DFT results

W2S3Se (Pmm2) | GFN1-xTB (tight binding) (remark: doubtful: it relaxed to a cell whose proportions differ from the given one's by over 8%) | calculated maximum gap around the Fermi energy 1.587 eV | calculated E_gap (HOMO-LUMO) 1.587 eV
AlCrLa₂O₆ (R-3, no. 148), point defect V_Cr (q = 0), 40-site supercell, all Δμ = 0 relative to the elemental phases | WC (remark: doubtful: it includes the strain energy of another functional's geometry) | defect formation energy 5.73 eV
Mo₂SSe₃ (P3m1, no. 156), point defect V_Mo (q = 0) (next to 3 S and 3 Se), 24-site supercell, all Δμ = 0 relative to the elemental phases | DFT-LDA (remark: doubtful: it includes the strain energy of another functional's geometry) | defect formation energy 5.91 eV
O₃Pb₂Zn (P4mm, no. 99), point defect Ag_Zn (site 1 of 2), 1 out of 4 | optB88-vdW (remark: doubtful: it includes the strain energy of another functional's geometry) | energy of substitution 2.11 eV
N₅ScV₄(101) (P4/mmm, no. 123), film thickness 11.3 Å | GGA-PBEsol | calculated band gap E_g 0.00 eV
beta-tritin tetranitride(0001) (P6₃/m, no. 176), film thickness 5.2 Å | r2SCAN meta-GGA | VBM depth below vacuum 5.83 eV [measured: Sn3N4 (Fd-3m): ionisation energy = 5.9 eV (film)]
Ge₅Si₂Sn (P3m1, no. 156) | PBE+D3(BJ) | density of states within about 0.4 eV of the Fermi energy 0.091 states/eV per atom
defect chalcopyrite zinc selenogallate | GGA-PBE | relative permittivity ε_r (electronic contribution, averaged over directions) 7.705 | directionally averaged long-wavelength refractive index 2.776
GePbS₃, point defect V_Pb (q = 0) in a sheet, 20 atoms per supercell | HSE06 hybrid DFT (remark: doubtful) | VBM depth below vacuum 6.87 eV
Al₂N₅Sc₃ (Immm, no. 71) | GGA-PBEsol | orientationally averaged effective hole mass (harmonic average) 0.392 m_0
In3Al2As5 (R3m), Pb substituting for In (site 2 of 3), 1 in 12 | r2SCAN meta-GGA | energy of substitution 1.56 eV
S₄TeZn₅(100) (I-4m2, no. 119), film thickness 5.9 Å | GGA-PBE (remark: doubtful: the cells may differ in a second way, such as a distortion that only some of them made, so their differences needn't come from the stated change) | conduction band minimum below the vacuum level 3.64 eV
Ga₂Pd₅Pt (I4/mmm, no. 139) | WC (remark: doubtful) | density of states within about 0.4 eV of the Fermi energy 0.750 states/eV per atom
zincite (zinc monoxide), point defect N_O, x_N = 4.17% | HSE03 | calculated maximum gap around the Fermi energy 1.755 eV | calculated E_gap (HOMO-LUMO) 0.000 eV | net spin magnetic moment per cell 1 μ_B | highest spin moment of any atom 0.411 μ_B [measured: undoped ZnO (hexagonal, P63mc): band gap = 3.3 eV]
AlC₂Nb₃ (P6₃/mmc, no. 194), point defect Nb_Al (q = 0), 48 atoms per supercell | PW91 | density of states within about 0.4 eV of the Fermi energy 0.356 states/eV per atom
gamma-GaSe (R3m), sheet, 3 layers | r²SCAN+rVV10 (remark: doubtful) | conduction band minimum below the vacuum level 3.93 eV [measured: GaSe (phase not stated): electron affinity = 3.35 eV]
Ga₃SeTe₂ (Cm, no. 8), 2D sheet, 1-layer slab | PBE+D3(BJ) | calculated band gap E_g 1.55 eV [measured: Ga3SeTe2 (alloy, C2/m): band gap = 1.78 eV (nanostructure, room-temperature photoluminescence)]
Cd₅S₄Se(11-20) (R3m, no. 160), film thickness 4.2 Å | AM05 | VBM depth below vacuum 5.82 eV
NbS₃SeSn (Cm, no. 8) | rVV10 | atomic volume 23.9 Å3/atom
MoS₂Se₂Ta (P3m1, no. 156), point defect Nb_Mo, 1 out of 4 | PBE+D3(BJ) | cell parameter a 3.313 angstrom | c 12.26 angstrom | ⟨d_NN⟩ (dopant site, 6-fold coordination) 2.514 angstrom | volumetric strain based on volume per atom 0.876 %
3C-metallic silver, point defect Pd_Ag, 1 out of 27 | GGA-PBEsol (remark: doubtful) | density of states within about 0.4 eV of the Fermi energy 0.237 states/eV per atom
Zr3VO8 (Immm), (001) surface, 10.2 Å film | PET-OMat-S (machine-learned potential) | surface formation energy 0.68 J/m²
trigonal iron thiogallate | rev-vdW-DF2 | magnetization M 0.54 μ_B/atom
AsGaInP (Cm, no. 8) | GGA-PBE | cell parameter a 13.70 angstrom | cell length b 4.127 angstrom | c 11.73 angstrom